DFT results

TlHoTe2 (0001) (R-3m, #166), against: TiO2 by r2SCAN+rVV10 (remark: 4f levels left out) → E_vac − E_VBM (semilocal DFT) 3.30 eV, electron affinity (semilocal DFT) 2.55 eV
ZnBe3Se4 (100) (P-43m, #215) by r2SCAN → specific surface energy 0.8 J m⁻²
rock salt SrO (Fm-3m, #225) by G0W0 with the Bethe-Salpeter equation (from r2SCAN) → energy of the lowest-lying direct excitonic state at the G₀W₀+BSE level 5.27 eV, calculated exciton binding energy Eb accounted for in the optical band gap 0.48 eV
Ti22Ta2O49 (Pm, #6), neutral O vacancy defect by r2SCAN+U → total magnetic moment change ΔM upon vacancy formation 0.00 μ_B
Mn2NbGa (Cmcm, #63) by r2SCAN → maximum atomic magnetic moment μ_max 3.45 μ_B, magnetization 0.00 T, abs(P(EF)) 0.00 %, energy advantage of parallel spin alignment over the best alternative arrangement -12 meV per magnetic atom
Ca3ZnGe3 (C2/m) by r2SCAN → volume per atom 23 Å3/atom
Li8Cd2As2Se3 (R-3m, #166) by r2SCAN+rVV10 → net magnetic moment μ 0.0 μB per atom
GaTaO4 (Pbcn, #60) by r2SCAN → volume per atom 11 Å3/atom
La3SbTe3 (P213, #198) by r2SCAN+rVV10 → E_form -1.8 eV per atom
Co5Si (10-10) (P-3m1, #164) by r2SCAN → work function φ 4.5 eV
CuNiVO4 (Imma, #74) by r2SCAN+rVV10 → B0 181 GPa
Bi2TeS2 (R3m) by r2SCAN+rVV10 → net magnetic moment μ 0.0 μB per atom
CaSiO3 (I4/mcm) by G₀W₀@r2SCAN, before the exciton → calculated fundamental gap from G0W0 without electron–hole interaction 7.25 eV
GaAl5P6 (P31m, #157) by r2SCAN+rVV10 → crystal density 2.65 g/cc, ΔE vs. competing phases 8 meV per atom, cohesive energy per atom 4.27 eV per atom
LaNd2Ir6 (Imma, #74) by r2SCAN (remark: 4f moments left out) → net magnetic moment μ 0.0 μB per atom
Zn2PCl (I-42d, #122) by evGW0 from r2SCAN → minimum direct band gap (evGW0) 3.63 eV
Ca3CuGa2P3S (R3m, #160) by r2SCANh → volume per atom 21 Å3/atom
Cs2PbW3O12 (P213, #198) by HSE06 → calculated electronic band gap 3.9 eV
Li2ScInO4 (I-4m2) by r2SCAN → volume per atom 11 Å3/atom
ScZr2N2 (R-3m, #166) by r2SCAN → B0 171 GPa
Bi8Ga15IrO36 (P2) by r2SCANh → volume per atom 13 Å3/atom
Li4MoO5 (C2/c, #15) by r2SCAN+U → crystal density 3.35 g/cc, ΔE vs. competing phases -77 meV per atom
MoSiO5 (Pnma, #62) by r2SCAN+U+rVV10 → elastic shear modulus 38 GPa, elastic modulus 92 GPa
Mg2ZnBeTe4 (Pc, #7) by derived from a search for surface states (r2SCAN+rVV10) (remark: may differ on a face or cut of like energy) → semilocal Eg(surface)/Eg(bulk) 99 %
Cu2O (Pn-3m, #224) by r2SCAN+U → volume per atom 13 Å3/atom; vs experiment: volume = 12.96 Å³/atom (diffraction)
TiRhSi (110) (Pnma, #62) by r2SCAN → work function φ 4.2 eV
Li4Sr2YAlSiN6 (Cm, #8) by r2SCAN → elastic shear modulus 58 GPa, elastic modulus 142 GPa
Be2SiO4 (I-42d, #122) by r2SCAN → net magnetic moment μ 0.0 μB per atom
La2Zr2O5SeS (I4mm) by r2SCAN → net magnetic moment μ 0.0 μB per atom
NiIr3Si2 (112) (P-4m2, #115), spin-unpolarized by r2SCAN → specific surface energy 2.2 J m⁻²
LiCa2ICl3F (P-1, #2) by r2SCAN+rVV10 → crystal density 2.31 g/cc, ΔE vs. competing phases 104 meV per atom, cohesive energy per atom 4.19 eV per atom
Na7TlCl8 (R-3m, #166) by HSE06 → calculated minimum vertical gap between the valence and conduction bands 4.54 eV, calculated band gap with SOC 3.92 eV